Simulation summary

According to MACE-MPA-0 (machine-learned potential), Ba2H3NS6 in No. 189 has a lowest ω_opt(Γ) (< 0 if imaginary) of -64.52 cm^-1.

According to DFT (PBEsol), Hf3ZrO8 in No. 25 (+3% biaxial strain in the (010) plane) has a volume per atom of 11.4 Å³/atom.

According to rev-vdW-DF2, MgSn3O4 in I4mm has a volume per atom of 17.5 Å³/atom.

According to PET-OMat-S (machine-learned potential), EuMg2Bi2 in No. 164 has a volume per atom of 31.9 Å³/atom. In the lab, it shows a volume of 30.90 Å³/atom (173 K, diffraction).